First-principles data

When unstrained TiCu2Al (Fm-3m) is measured, the volume is 13.66 Å³/atom (diffraction). At the r2SCAN level, the Ti-Cu-Al compound TiCu₂Al in Fm-3m (+1.6% biaxial strain in the (001) plane) shows a volume of 13.5 Å^3/atom.
At the r2SCAN level, Y₂TeS in P6₃/mmc shows a volume of 24.9 Å^3/atom.
According to MACE-MPA-0 (machine-learned potential), ScNi4Al in Cmmm has a volume of 13.3 Å^3/atom.
At the TM level, barium indium bismuth oxide (Ba₂InBiO₆) in R-3 shows a volume of 15.3 Å^3/atom.
According to PBEsol, the Mg-Ir-Pd-In compound Mg₃Ir₂PdIn₃ in P-62m has a volume of 17.4 Å^3/atom.
At the rev-vdW-DF2 level, VS₂IBr in P-1 shows a volume of 24.9 Å^3/atom.
As measured, unstrained MoN (P63mc) has a volume of 10.01 Å³/atom (diffraction). At the HSE06 level, molybdenum nitride (MoN) in P6₃/mmc (+1.5% uniaxial strain along [0001]) shows a volume of 9.8 Å^3/atom.
According to PET-OMat-S+D3(BJ) (machine-learned potential), Mo₂W₂SeS₇ in P1 has a volume of 17.9 Å^3/atom.
According to PBEsol, Zn₃MgSe₂Te₂ in P3m1 (-2.4% biaxial strain in the (0001) plane) has a volume of 25.4 Å^3/atom.
At the HISS+SOC level, BaSrLa2F10 in C2 shows a volume of 15.9 Å^3/atom.
At the vdW-DF3-opt2 level, hafnium molybdenum germanide (HfMoGe) in Pnma shows a volume of 16.9 Å^3/atom.
According to PBEsol, strontium calcium hafnium nitride (SrCaHf₂N₄) in P4mm has a volume of 15.9 Å^3/atom.
According to r²SCAN+D4, SrCs₂I₃Cl in Immm has a volume of 50.0 Å^3/atom.
According to PBEsol, barium osmium bismuth oxide (Ba₂OsBiO₆) in R-3 (remark: not the ground state) has a volume of 15.1 Å^3/atom.
At the MACE-MPA-0 (machine-learned potential) level, potassium lithium oxide (KLi₃O₂) in Pn-3m shows a volume of 13.2 Å^3/atom.
According to r2SCAN, Al₃Ga₂PSb₄ in R3m has a volume of 27.3 Å^3/atom.
According to HISS, Ga₂Al₂P₃As in Fmm2 has a volume of 20.7 Å^3/atom.
In experiments on PtGe2 (Pnnm), the volume is 17.39 Å³/atom (diffraction). According to r2SCAN, platinum germanide (PtGe₂) in Fm-3m has a volume of 18.1 Å^3/atom.
According to HSEsol, the Pd-In compound Pd₅In in P2/m has a volume of 15.1 Å^3/atom.
According to r²SCAN-L, cesium silver carbide (CsAgC₂) in P4₂/mmc has a volume of 29.9 Å^3/atom.
At the PET-OMat-S (machine-learned potential) level, GaAl6P2As5 in R3m shows a volume of 22.8 Å^3/atom.
According to HSE06, lithium aluminum gallium oxide (Li₃AlGa₂O₆) in C2/m has a volume of 8.5 Å^3/atom.
According to r²SCAN+rVV10+SOC, YInGe2O7 in C2 (-1% biaxial strain in the (001) plane) has a volume of 13.2 Å^3/atom.
At the rVV10 level, CuAlTe2 in I-42d shows a volume of 28.7 Å^3/atom.
When YSeF (Pnma) is measured, the volume is 21.28 Å³/atom (diffraction). According to LDA, YSeF in Pnma has a volume of 20.6 Å^3/atom.
According to TM, MoAs in P-6m2 has a volume of 15.9 Å^3/atom.
According to r2SCAN, Ni₄Y₂Ge₂SbAs in Amm2 has a volume of 16.8 Å^3/atom.
Measurements on TaKO3 (Pm-3m) find a volume of 12.69 Å³/atom (298 K, diffraction). At the BEEF-vdW level, cubic TaKO₃ (started as Pm-3m) shows a volume of 13.2 Å^3/atom.
According to AM05, cadmium mercury zinc selenide (CdHgZn₂Se₄) in P3m1 (at 2 GPa) has a volume of 24.8 Å^3/atom.
When PdP2O6 (Pmna) is measured, the volume is 13.41 Å³/atom (diffraction). At the vdW-DF2 level, PdP₂O₆ in Pmna shows a volume of 13.8 Å^3/atom.
According to r2SCAN, potassium sodium phosphide (KNa₂P) in Pmmn has a volume of 28.0 Å^3/atom.
At the rVV10 level, strontium palladium telluride (SrPdTe) in F-43m shows a volume of 28.3 Å^3/atom.